First-principles data

Formula & Symmetry & Case & Theory & Remark & Result & expt. \\
\hline
ZrSc2Pt3Pd3In3 & Imm2, No. 44 & +2% biaxial strain in the (100) plane & r²SCAN+D3(BJ) & - & cell volume per atom 17.7 Å³/atom & - \\
Pb2ZnSn3Se6 & C2/m, No. 12 & - & DFT-r2SCAN & - & volumetric mass density 6.627 g/cm3; ⟨d_NN⟩ 2.757 angstrom; lattice constant a 18.61 angstrom; b 4.289 angstrom; c-axis lattice parameter 8.559 angstrom; β angle of the conventional unit cell 106.1 degrees & - \\
Hf2GaN & P63/mmc, No. 194 & - & DFT-PBEsol & - & elastic stiffness constant C33 276.3 GPa; elastic stiffness constant C44 124.3 GPa; Poisson's ratio (Hill) 0.239; speed of sound (longitudinal, polycrystalline) 5.111 km s⁻¹; polycrystalline shear wave velocity 2.992 km s⁻¹; Debye characteristic temperature from elastic data 399.4 K & - \\
corundum-type divanadium trioxide & R-3c, No. 167 & -3.6% biaxial strain in the (10-10) plane, other dimensions held & PET-OMat-S (machine-learned potential) & without LO-TO splitting & highest phonon wavenumber at q = 0 (without LO–TO splitting) 736 cm⁻¹ & - \\
In4S4TeSe & Imm2, No. 44 & - & MACE-MPA-0+D3(BJ) (machine-learned potential) & - & Voigt–Reuss–Hill shear modulus 9.72 GPa; modulus of elasticity (Hill average) 24.86 GPa; Poisson's ratio (Hill) 0.279; speed of sound (longitudinal, polycrystalline) 2.713 km s⁻¹; polycrystalline shear wave velocity 1.501 km s⁻¹; Debye characteristic temperature from elastic data 159.2 K & - \\
Ga3AlAs2P2 & Pmm2, No. 25 & - & DFT-r2SCAN & - & lowest ω_opt(Γ) (< 0 if imaginary) 74.36 cm⁻¹; average κ_L at room temperature 35.81 W/m-K; average lattice thermal conductivity of the isotopically pure crystal at room temperature 36.65 W/m-K & - \\
TiMo5Ge2 & P-4m2, No. 115 & - & DFT-r2SCAN & - & density of states within about 0.2 eV of the Fermi energy 0.446 states/eV per atom & - \\
Zr4Hf3TiGe4 & I-42m, No. 121 & - & PBEsol+DMFT & - & largest paramagnetic-state d-shell local moment at long times 0.369 Bohr magnetons; largest instantaneous d-electron local moment 1.661 Bohr magnetons; mass enhancement m*/m 1.091 & - \\
CaPdLiZn & R3m, No. 160 & - & PET-MAD-S 1.6 (machine-learned potential) & - & Voigt–Reuss–Hill shear modulus 19.00 GPa; modulus of elasticity (Hill average) 50.03 GPa; elastic stiffness constant C11 93.00 GPa; elastic stiffness constant C12 50.90 GPa; elastic stiffness constant C13 24.11 GPa; elastic stiffness constant C33 53.73 GPa & - \\
WMoSiGe3 & Cm, No. 8 & -0.5% uniaxial strain along [100] & DFT-PBEsol & - & cell volume per atom 14.4 Å³/atom & - \\
Li2HgSiS2Se2 & C2 & - & DFT-HSE06 & - & calculated smallest valence-to-conduction band gap at the same k-point 2.624 eV & - \\
Mg3Zn2Se5 & R-3m & - & LAK & doubtful: it includes the strain energy of another functional's geometry & enthalpy of formation -0.97 eV per atom & - \\
BaCaZnIn & F-43m, No. 216 & - & DFT-PBEsol & - & bulk resistivity at room temperature 57.7 μΩ cm & - \\
Lu2In & P63/mmc, No. 194 & - & r²SCAN+SOC & - & calculated E_gap 0.00 eV & - \\
Zn2SnSeS3 & Cm & - & DFT-PBEsol & - & speed of sound (longitudinal, polycrystalline) 3.947 km s⁻¹; polycrystalline shear wave velocity 2.277 km s⁻¹; Debye characteristic temperature from elastic data 266.2 K & - \\
Ti2Al & I4/mcm, No. 140 & - & DFT-HSE06 & - & enthalpy of formation -0.18 eV per atom & - \\
MgCd5Te6 & Pm, No. 6 & - & DFT-r2SCAN & - & enthalpy of formation -0.65 eV per atom & - \\
Pb4Se2STe & Cm, No. 8 & +2% uniaxial strain along [001] & DFT-r2SCAN & without LO-TO splitting & highest phonon wavenumber at q = 0 (without LO–TO splitting) 170 cm⁻¹ & - \\
TaWS2Se2 & P3m1, No. 156 & - & rVV10 & - & density of states within about 0.2 eV of the Fermi energy 0.462 states/eV per atom & - \\
NiPtSb2 & P-3m1, No. 164 & - & r²SCAN-L & - & enthalpy of formation -0.32 eV per atom & - \\
BeO & P42/mnm & +1% uniaxial strain along [110] & DFT-r2SCAN & - & lowest ω_opt(Γ) (< 0 if imaginary) 190.7 cm⁻¹ & - \\
Ta2Nb2CN & P3m1, No. 156 & +1% biaxial strain in the (0001) plane & DFT-r2SCAN & - & lattice constant a 3.148 angstrom; c-axis lattice parameter 9.722 angstrom; volumetric mass density 11.42 g/cm3; ⟨d_NN⟩ 2.186 angstrom; min. Ta–1NN distance 2.167 angstrom; distance from Ta to its farthest first-shell neighbor 2.192 angstrom & - \\
RbNaIn2Br4 & P2/m & on the lattice of KNaIn2Br4 & DFT-HSE06 & - & calculated smallest valence-to-conduction band gap at the same k-point 2.986 eV & - \\
bismuth oxytelluride & Fmmm, No. 69 & - & rMS-RPBEl & - & density of states within about 0.4 eV of the Fermi energy 0.070 states/eV per atom & - \\
NaAl2S3I & Cm & -1.5% biaxial strain in the (001) plane & DFT-r2SCAN & - & lowest ω_opt(Γ) (< 0 if imaginary) 40.00 cm⁻¹; orientationally averaged electronic relative permittivity ε_r,∞ 3.739; directionally averaged long-wavelength refractive index 1.933 & - \\
PbBi2S4 & R-3m, No. 166 & on the lattice of CaBi2S4 & DFT-HSE06 & - & calculated E_gap 1.22 eV & - \\
CdHg3ZnS5 & R3m, No. 160 & at 1.5 GPa & r²SCAN50 & - & cell volume per atom 23.5 Å³/atom & - \\
Al4S4BrClI2 & P1, No. 1 & - & rVV10 & - & enthalpy of formation -1.24 eV per atom & - \\
Sc2Co5IrB4 & Cmmm, No. 65 & - & DFT-HSE06 & - & density of states within about 0.4 eV of the Fermi energy 0.217 states/eV per atom; Voigt–Reuss–Hill shear modulus 154.5 GPa; modulus of elasticity (Hill average) 383.6 GPa; Γ-point frequency of the computational cell's topmost phonon branch 816.3 cm⁻¹; Poisson's ratio (Hill) 0.241; speed of sound (longitudinal, polycrystalline) 7.427 km s⁻¹ & - \\
ScGaAlN3 & I4mm & at 10 GPa & DD-PBE0 & - & calculated E_gap 1.43 eV & - \\
monoclinic zinc tungsten oxide & - & - & DFT-PBEsol & without LO-TO splitting & highest phonon wavenumber at q = 0 (without LO–TO splitting) 880 cm⁻¹ & highest zone-centre phonon 906.9 cm⁻¹ (Raman scattering) \\
WZnAl2 & I-4m2 & - & DFT-r2SCAN & - & enthalpy of formation -0.12 eV per atom & - \\